HSE06 predicts that substitutional tellurium on the bromine site (Te_{Br}) (site 1 of 2) in Na2AgSbBr6 (space group R3, no. 146) (1 in 24) has a calculated largest gap near EF of 1.653 eV, a calculated energy gap between occupied and unoccupied states of 0.735 eV, a total spin magnetic moment of the cell of 1 Bohr magnetons and a maximum local spin moment of 0.483 Bohr magnetons.
HSE06 predicts that substitutional carbon on the sulfur site (C_{S}) (3-fold site) in chalcostibite copper antimony disulphide (6.25% C) (remark: doubtful: the cells may differ in a second way, such as a distortion that only some of them made, so their differences needn't come from the stated change) has a calculated largest gap near EF of 1.163 eV. Experimentally, CuSbS2 (Pnma) has an optical gap of 1.5 eV (surface oxidised to antimony oxide, optical measurements).
PBE0 gives calcium wolframate (space group C2/c, no. 15) a calculated largest gap near EF of 6.460 eV and a calculated energy gap between occupied and unoccupied states of 6.460 eV.
HSE06 predicts that InGa3Al2As6 (space group C2, no. 5) has a calculated largest gap near EF of 1.635 eV and a calculated energy gap between occupied and unoccupied states of 1.635 eV.
HSE06 gives Cs5AuO2Se (space group P4/mmm, no. 123) a calculated largest gap near EF of 2.233 eV and a calculated energy gap between occupied and unoccupied states of 2.233 eV.
DD-r²SCANH predicts that substitutional nickel on the magnesium site (Ni_{Mg}) (site 2 of 3) in wadsleyite (dimagnesium silicate) (1 in 16) has a calculated largest gap near EF of 8.468 eV, a calculated energy gap between occupied and unoccupied states of 8.468 eV, a total spin magnetic moment of the cell of 2 Bohr magnetons and a maximum local spin moment of 1.799 Bohr magnetons. In the lab, undoped Mg2SiO4 (forsterite, Pnma) shows an optical gap of 7.5 eV (single crystal, onset of absorption, possibly excitonic, band gap may be higher, optical transmission).
r2SCAN predicts that substitutional bismuth on the germanium site (Bi_{Ge}) (5-fold site) in Fe2Ge3 (space group P-4c2, no. 116) (1 in 24) (remark: doubtful) has a calculated largest gap near EF of 0.279 eV and a calculated energy gap between occupied and unoccupied states of 0.000 eV.
SCAN+rVV10 predicts that chalcopyrite copper aluminum selenide (space group I-42d, no. 122) has a calculated largest gap near EF of 1.417 eV and a calculated energy gap between occupied and unoccupied states of 1.417 eV. As measured, CuAlSe2 (I-42d) has a band gap of 2.67 eV (295 K).
PBEsol gives a sheet of CoSb2O3Br2 (remark: not the ground state) a calculated largest gap near EF of 0.541 eV and a calculated energy gap between occupied and unoccupied states of 0.541 eV.
HSE06 predicts that substitutional yttrium on the zirconium site (Y_{Zr}) (site 1 of 2) in HfZr3O8 (space group P-4m2, no. 115) (8.33% Y) has a calculated largest gap near EF of 5.627 eV, a calculated energy gap between occupied and unoccupied states of 0.000 eV, a total spin magnetic moment of the cell of 0.998 Bohr magnetons and a maximum local spin moment of 0.064 Bohr magnetons.
r²SCAN+D3(BJ)-ATM gives substitutional antimony on the rhenium site (Sb_{Re}) in SrReO3 (space group C2/m, no. 12) (1 in 6) a calculated largest gap near EF of 0.783 eV and a calculated energy gap between occupied and unoccupied states of 0.783 eV.
HSE06 predicts that open-framework elemental silicon (Si24) has a calculated largest gap near EF of 1.139 eV and a calculated energy gap between occupied and unoccupied states of 1.139 eV. In experiments on it, the band gap is 1.3 eV (orthorhombic o-Si24 (CAS zeolite type), quasidirect, approximate).
HSE06 predicts that substitutional bromine on the oxygen site (Br_{O}) (4-fold site) in pyrochlore indium digermanate (1 in 28) has a calculated largest gap near EF of 2.484 eV and a calculated energy gap between occupied and unoccupied states of 0.000 eV. As measured, undoped In2Ge2O7 (C2/m) has a band gap of 4.43 eV.
HSE06 predicts that a neutral carbon antisite on the nitrogen site (C_{N}) in HgZnC4N4S4 (space group P1, no. 1) (28-atom cell) has a calculated largest gap near EF of 1.765 eV, a calculated energy gap between occupied and unoccupied states of 1.545 eV, a total spin magnetic moment of the cell of 1 Bohr magnetons and a maximum local spin moment of 0.160 Bohr magnetons.
HSE06 predicts that substitutional tin on the chromium site (Sn_{Cr}) in CrGa2AlO6 (space group R3, no. 146) (1 in 4) (remark: doubtful: the moment doesn't fit the electron count, so bands are partly filled on this k-mesh) has a calculated largest gap near EF of 4.107 eV, a calculated energy gap between occupied and unoccupied states of 0.000 eV, a total spin magnetic moment of the cell of 9.75 Bohr magnetons and a maximum local spin moment of 3.097 Bohr magnetons.
evGW0@PBEsol gives a neutral vacancy on the tellurium sublattice (V_{Te}) (site 3 of 4) in MgCd5S2Te4 (space group Cm, no. 8) (24-atom cell) a calculated largest gap near EF of 1.379 eV and a calculated energy gap between occupied and unoccupied states of 1.379 eV.
DD-RSH-CAM predicts that zircon lutetium vanadate has a calculated largest gap near EF of 6.229 eV and a calculated energy gap between occupied and unoccupied states of 6.229 eV. As measured, it has a band gap of 3.8 eV (single crystal).
r2SCAN gives N substituting for O (4-fold site) in GdCrO3 (space group Pnma) (1 in 24) (remark: not the ground state; doubtful) a calculated largest gap near EF of 1.165 eV. When GdCrO3 (Pnma) is measured, the optical gap is 3.21 eV (from a Tauc plot for a direct gap, at an unstated temperature, by diffuse reflectance, on a powder).
MGGAC gives cubic monocalcium silicate perovskite (space group Pm-3m, no. 221) a calculated largest gap near EF of 5.541 eV and a calculated energy gap between occupied and unoccupied states of 5.541 eV.
HISS predicts that substitutional silicon on the selenium site (Si_{Se}) in wurtzite zinc monoselenide (space group P63mc, no. 186) (1 in 18) has a calculated largest gap near EF of 1.004 eV, a calculated energy gap between occupied and unoccupied states of 0.994 eV, a total spin magnetic moment of the cell of 2 Bohr magnetons and a maximum local spin moment of 0.525 Bohr magnetons. When undoped ZnSe (wurtzite, P63mc) is measured, the band gap is 2.83 eV (300 K, direct).
HSE06+D3(BJ) gives substitutional aluminum on the indium site (Al_{In}) (site 2 of 5) in In5GaSe6 (space group P3m1, no. 156) (1 in 20) a calculated largest gap near EF of 1.154 eV and a calculated energy gap between occupied and unoccupied states of 1.154 eV.
GW (G₀W₀@r²SCAN) gives a neutral O vacancy (4-fold site) in BaZnS2O8 (space group P-3) (36-atom cell) a calculated largest gap near EF of 7.488 eV and a calculated energy gap between occupied and unoccupied states of 7.488 eV.
TASK gives substitutional selenium on the tungsten site (Se_{W}) in Ba3W2O9 (space group R-3c, no. 167) (1 in 4) a calculated largest gap near EF of 4.131 eV and a calculated energy gap between occupied and unoccupied states of 4.131 eV.
HSE06 gives substitutional niobium on the vanadium site (Nb_{V}) (9-fold site) in SrV3O7 (space group Pmmn, no. 59) (1 in 12) a calculated largest gap near EF of 1.951 eV, a calculated energy gap between occupied and unoccupied states of 1.951 eV, a total spin magnetic moment of the cell of 12 Bohr magnetons and a maximum local spin moment of 0.799 Bohr magnetons.
HSE06 predicts that substitutional sulfur on the chlorine site (S_{Cl}) (12-fold site) in Ba2SrCl6 (space group P-62m, no. 189) (2.78% S) has a calculated largest gap near EF of 2.739 eV, a calculated energy gap between occupied and unoccupied states of 1.969 eV, a total spin magnetic moment of the cell of 1 Bohr magnetons and a maximum local spin moment of 0.784 Bohr magnetons.
PBEsol gives Sr3PbTe4 (space group P4/mmm) a calculated largest gap near EF of 1.314 eV and a calculated energy gap between occupied and unoccupied states of 1.314 eV.
DD-RSH-CAM predicts that a neutral sodium antisite on the silver site (Na_{Ag}) in K2NaAg3C6N6 (space group P-31m, no. 162) (36-atom cell) has a calculated largest gap near EF of 6.013 eV and a calculated energy gap between occupied and unoccupied states of 6.013 eV.
r2SCAN gives a neutral H interstitial in Rb2MnF5 (space group P4/mmm) (32-atom cell) (remark: doubtful) a calculated largest gap near EF of 1.287 eV.
HSE06 predicts that substitutional selenium on the antimony site (Se_{Sb}) (site 3 of 4) in CdAl4Sb4S (space group R3m, no. 160) (1 in 16) (remark: doubtful) has a calculated largest gap near EF of 0.905 eV, a total spin magnetic moment of the cell of 0.000 Bohr magnetons and a maximum local spin moment of 0.000 Bohr magnetons.
HSE06 gives substitutional molybdenum on the tungsten site (Mo_{W}) in barium manganese tungstate (space group I4/mmm, no. 139) (1 in 4) (remark: not the ground state; doubtful: the result may owe much to the strain of another method's geometry) a calculated largest gap near EF of 1.214 eV and a calculated energy gap between occupied and unoccupied states of 1.214 eV.
PBE0-1/3 predicts that a neutral sulfur self-interstitial (S_{i}) in CsVS2O8 (space group P-3, no. 147) (36-atom cell) (remark: doubtful) has a calculated largest gap near EF of 4.610 eV.
HSE03 gives Cl substituting for I (site 1 of 4) in NaCa2TlI6 (space group Amm2) (1 in 18) a calculated largest gap near EF of 4.163 eV and a calculated energy gap between occupied and unoccupied states of 4.163 eV.